First-principles data

MgHgIn2F10 (P-1) by r²SCAN → bulk modulus 33 GPa
monoclinic Mo₂InGaO₆ (Pm) by r²SCAN → lowest optical phonon at the zone centre (negative if imaginary) -80.62 cm⁻¹
A15 trichromium silicide, (110) in-plane biaxial strain of -1.2% by LDA → volume 10.7 Å³ per atom [experimental value: unstrained Cr3Si (Pm-3n): volume 11.81 Å³/atom (diffraction)]
monoclinic Ni₄CuAgAl₆ (C2/m), in the unit cell of Ti₄CuAgAl₆ by r²SCAN → lowest optical phonon at the zone centre (negative if imaginary) -67.12 cm⁻¹
KRbRuO2Cl4 (I-4m2) by vdW-DF-cx → formation energy -1.38 eV per atom
MgZnGa (I4mm) by MACE-MPA-0 (machine-learned potential) → lowest optical phonon at the zone centre (negative if imaginary) 105.5 cm⁻¹
RbCdP (P4/nmm) by r²SCAN → density 4.572 g/cm³, mean distance to the nearest neighbour 2.980 Å, lattice constant a 4.531 Å, lattice constant c 8.099 Å, mean distance from the Cd site to its 4 nearest neighbours 2.738 Å
rhombohedral YAuO₂ (R3̄m) by GGA-PBEsol → hole mass (harmonic mean over directions) 0.515 m_e, shear modulus (Hill average) 28.70 GPa, Young's modulus (Hill average) 80.02 GPa, elastic constant C11 177.0 GPa, elastic constant C12 68.41 GPa